Calculated properties

We ran MACE-MPA-0 (machine-learned potential) on Rh₂NiInB (space group P4/mmm, #123) (remark: without LO-TO splitting) and found that its highest optical phonon frequency at Γ is 518 1/cm.

When In₅AlN₃P₃ (space group P3m1, #156) is calculated with PET-OMat-S (machine-learned potential) (remark: without LO-TO splitting), the highest optical phonon frequency at Γ is 665 1/cm.

When HfSn₃Zr₄N₂ (space group Fmmm, #69) is calculated with MACE-MPA-0 (machine-learned potential) (remark: without LO-TO splitting), the highest optical phonon frequency at Γ is 653 1/cm.

We ran optB88-vdW on rock-salt gallium(II) telluride (space group Fm3̄m, #225) (+1.5% biaxial strain parallel to (001)) (remark: without LO-TO splitting) and found that its highest optical phonon frequency at Γ is 94 1/cm. Experiment gives unstrained GaTe (C2/m) a highest zone-centre phonon of 284 cm⁻¹ (Raman scattering).